Simulation summary

LAK run on ordered Sn0.5Si0.125Ge0.375 in R3m finished: near-Fermi-level density of states (DOS, window half-width ≈ 0.2 eV) = 0.081 states/eV per atom
SCAN+rVV10 run on ordered PuSe0.25S0.75 in Pm-3m, +1.6% biaxial strain in the (001) plane finished: near-Fermi-level density of states (DOS, window half-width ≈ 0.2 eV) = 3.361 states/eV per atom, spin polarization P close to the Fermi level = 94.15 %, largest atomic spin magnetic moment = 5.559 μB
BLYP run on AgAuInPd in F-43m finished: volume per atom = 19 Å3/atom
PET-OMat-S (machine-learned potential) run on TaTiW2 in Fm-3m finished: volume per atom = 17 Å3/atom
rev-vdW-DF2 run on RuO4 in C2/c, -0.75% uniaxial strain along [100] finished: volume per atom = 15 Å3/atom
DFT-r2SCAN run on HgIn4As4Se in R3m finished: ΔEf = -0.4 eV atom⁻¹
DFT (LDA) run on BiCl6V in R-3, +1% uniaxial strain along [0001] finished: net spin moment = 0.2 Bohr magnetons per atom
DD-r2SCANH run on C6H9N3S2 in P21, +1.5% biaxial strain in the (001) plane finished: theoretical smallest direct gap = 4.210 eV
DFT-r2SCAN run on Nb2Co7 in C2/m finished: near-Fermi-level density of states (DOS, window half-width ≈ 0.2 eV) = 1.171 states/eV per atom, spin polarization P close to the Fermi level = -49.57 %, largest atomic spin magnetic moment = 1.567 μB
PET-OMat-S (machine-learned potential) run on BiIrSbZr6 in P-62m finished: ΔEf = -0.6 eV atom⁻¹
revTPSS run on VTi2Si2C5 in P3m1 (remark: doubtful: it includes the strain energy of another functional's geometry) finished: ΔEf = -0.1 eV atom⁻¹
PBE0-1/3 run on Al5As4In2P3 in R3m, at 2 GPa finished: theoretical smallest direct gap = 3.176 eV
TPSSh run on Rb2CdPbTe4 in I-42m finished: theoretical energy gap = 0.7 eV
DFT-PBEsol run on Co3Fe4Mn in I4/mmm finished: ΔEf = 0.0 eV atom⁻¹
DFT-PBEsol run on BiO7SbSi2 in C2 finished: ΔEf = -2.1 eV atom⁻¹
DFT-PBEsol run on GeIr3Mn2 in P-3m1, at 6 GPa finished: θD from elastic constants = 360.1 K
OFR2 run on Zr4Au in C2/m (remark: doubtful: it includes the strain energy of another functional's geometry) finished: ΔEf = -0.2 eV atom⁻¹
DFT-PBEsol run on CuNi3Ru4 in P2/m finished: K0 = 268 GPa
DFT-r2SCAN run on CY3 in R-3m, at 1 GPa finished: cell length a = 3.581 angstrom, unit-cell parameter c = 27.36 angstrom, crystallographic density Dx = 4.569 g/cm³, avg. NN distance rNN = 2.748 angstrom, shortest Y–neighbor distance in the first coordination shell = 2.470 angstrom, maximum distance from Y to its first-shell neighbors = 3.818 angstrom
SCAN run on Fe6Ge6Hf in P6/mmm finished: near-Fermi-level density of states (DOS, window half-width ≈ 0.4 eV) = 0.508 states/eV per atom, spin polarization P close to the Fermi level = -13.46 %, largest atomic spin magnetic moment = 2.318 μB; vs experiment: ordered moment 1.9 μB (for Fe, powder neutron diffraction at low temperature)
DFT-PBEsol run on GeSc2Se4 in C2/m (remark: doubtful) finished: me* = 0.34 m0
DFT-PBEsol run on face-centered cubic gold, -1.5% biaxial strain in the (111) plane (remark: doubtful: two programs disagree under PBEsol) finished: reflectivity R(λ = 589 nm) = 66.40 %, index of refraction n for 589 nm light = 1.024, k (589 nm) = 2.845, index of refraction n for 193 nm light = 1.544; vs experiment: unstrained Au (Fm-3m): refractive index 0.18 (at 1000 nm)
SevenNet-l3i5 (machine-learned potential) run on MoPtSi in Cmmm (remark: doubtful: it relaxed to a cell whose proportions differ from the given one's by over 8%; without LO-TO splitting) finished: maximum zone-center phonon frequency (no LO-TO splitting) = 330 cm-1
DFT (LDA) run on Ag2CuIn2 in C2/m, +3% biaxial strain in the (010) plane finished: near-Fermi-level density of states (DOS, window half-width ≈ 0.2 eV) = 0.300 states/eV per atom, E_strain = 13.78 meV per atom, mean in-plane stress (negative in compression) = 3.617 GPa
DD-RSH-CAM run on LaMg2O6Ta in R-3, at 5 GPa finished: theoretical energy gap = 7.2 eV
DFT-PBEsol run on LaPd2Zr2 in I4/mmm finished: ΔEf = -0.5 eV atom⁻¹
evGW0@r2SCAN run on ordered Ta0.25Nb0.75O2F in Pmm2 finished: theoretical smallest direct gap = 3.814 eV
DFT-r2SCAN run on cadmium(II) oxide (CdO) in P63mc finished: absorption edge at α = 10 μm⁻¹ = 1.729 eV, reflectivity R(λ = 589 nm) = 13.30 %, index of refraction n for 589 nm light = 1.960, k (589 nm) = 0.530, index of refraction n for 193 nm light = 1.673, k (193 nm) = 0.587; vs experiment: CdO (rock salt): refractive index 2.49
vdW-DF2 run on ordered In0.5Ga0.5As in P3m1 finished: ΔEf = -0.2 eV atom⁻¹
r2SCAN+rVV10 run on FeHf3Ir2 in P4/mmm (remark: doubtful) finished: near-Fermi-level density of states (DOS, window half-width ≈ 0.2 eV) = 0.533 states/eV per atom
DFT-PBEsol run on Fe3Mn2Tl4 in P-3m1, at 12 GPa finished: theoretical energy gap = 0.0 eV
DFT-PBEsol run on ordered Ba0.5Sr0.5RuO3 in Imm2 finished: volume per atom = 12 Å3/atom